Computed values

Q: What does DFT (PBE) give for NaCl-type BiHo?
A: The enthalpy of formation is -0.9 eV atom⁻¹.
In experiments on it, the formation enthalpy is -224 kJ/mol (powder, 298 K, high-temperature direct synthesis calorimetry).

Q: What does PBE+U linear response give for infinite-layer CuCaO2 (transition: Néel)?
A: The θ_CW (linear response) is -384 K and the energy width of the spin-wave dispersion from a linear-response (LR) calculation is 586 meV.

Q: What does DFT (PBE) give for V3B2O8 (space group C2/m)?
A: The enthalpy of formation is -2.3 eV atom⁻¹.

Q: What does DFT (r2SCAN) give for CoV2H6 (space group Immm, no. 71)?
A: The enthalpy of formation is -0.1 eV atom⁻¹.

Q: What does DFT (r2SCAN) give for CrMnOsAl (space group F-43m)?
A: The mean atomic volume is 14 Å3/atom.

Q: What does DFT (r2SCAN) give for GdAgAu (space group Pnma)?
A: The ρ is 11.59 g/cm3, the formation energy ΔE_cp relative to the most competing phases is -16 meV per atom, the cohesive energy per atom is 4.04 eV atom⁻¹ and the total DOS at the Fermi energy is 0.56 per eV per atom.

Task: estimate the DFT (PBE) result for BiLi3Se3 (space group P63, no. 173).
Answer: B_0 15 GPa

Task: estimate the DFT (r2SCAN) result for Sn2AuNi2Mn2 (space group P-4m2, no. 115).
Answer: net magnetization 1.2 Bohr magnetons per atom

Task: estimate the DFT (PBE) result for NiTm2BaO5 (space group Immm, no. 71).
Answer: ρ 8.43 g/cm3 and formation energy ΔE_cp relative to the most competing phases 98 meV per atom

Q: What does r2SCAN+rVV10 give for NaLiAuSb (space group Pmmn)?
A: The enthalpy of formation is -0.5 eV atom⁻¹.

Q: What does r2SCAN+rVV10 give for Li2IBr (space group I-42d, no. 122)?
A: The enthalpy of formation is -1.5 eV atom⁻¹.

Q: What does r2SCAN+U give for Mn4CaO8 (space group C2/m, no. 12)?
A: The formation energy ΔE_cp relative to the most competing phases is 39 meV per atom.

Q: What does DFT (r2SCAN) give for marcasite-type MnSb2 (no spin)?
A: The enthalpy of formation is 0.3 eV atom⁻¹.

Q: What does r2SCAN+rVV10 give for Cs3Nb2Cl9 (space group P63/mmc)?
A: The enthalpy of formation is -2.0 eV atom⁻¹.

Q: What does DFT (r2SCAN) give for AlMgLiH6 (space group P321, no. 150)?
A: The enthalpy of formation is -0.3 eV atom⁻¹.
As measured, AlMgLiH6 (P321) has a formation enthalpy of -186.4 kJ/mol.

Q: What does DFT (r2SCAN) give for Ga4TaHf5 (space group P4/m, no. 83)?
A: The ρ is 12.04 g/cm3, the cohesive energy per atom is 5.61 eV atom⁻¹ and the total DOS at the Fermi energy is 0.79 per eV per atom.

Q: What does r2SCAN+rVV10 give for Ac3O3I2Cl (space group P21/m, no. 11) (no spin)?
A: The B_0 is 33 GPa.

Task: estimate the DFT (r2SCAN) result for siderite (FeCO3) (space group R-3c, no. 167).
Answer: shear modulus of elasticity 39 GPa and modulus of elasticity in tension 107 GPa
As measured, it has a shear modulus of 51 GPa (siderite, isotropic polycrystalline average). As measured, FeCO3 (siderite, R-3c) has a Young's modulus of 125 GPa (film, 298 K, average, polycrystalline corrosion scale grown on carbon steel, Vickers micro-indentation).

Q: What does DFT (r2SCAN) give for Nb3Ni3SiB2 (space group P-62m)?
A: The enthalpy of formation is -0.6 eV atom⁻¹.

Q: What does r2SCAN+rVV10 give for BaZnF4 (space group Cmcm)?
A: The mean atomic volume is 14 Å3/atom.
Measurements on BaZnF4 (Cmc21) find a volume of 14.81 Å³/atom (100 K, diffraction).

Task: estimate the DFT (r2SCAN) result for ReVTa2 (space group P4/mmm, no. 123).
Answer: B_0 225 GPa

Q: What does DD-r2SCANH with spin-orbit coupling give for TiBAsO6 (space group P1, no. 1)?
A: The excess of the smallest direct bandgap over the fundamental bandgap at the DD-r2SCANH level is 0.23 eV.

Task: estimate the DFT (PBE) result for AlBeSc (space group Cmcm, no. 63).
Answer: ρ 2.87 g/cm3, formation energy ΔE_cp relative to the most competing phases 79 meV per atom, cohesive energy per atom 4.04 eV atom⁻¹ and total DOS at the Fermi energy 0.74 per eV per atom

Q: What does DFT (r2SCAN) give for RhVO4 (space group Cmcm)?
A: The ρ is 5.02 g/cm3, the formation energy ΔE_cp relative to the most competing phases is -41 meV per atom and the cohesive energy per atom is 5.44 eV atom⁻¹.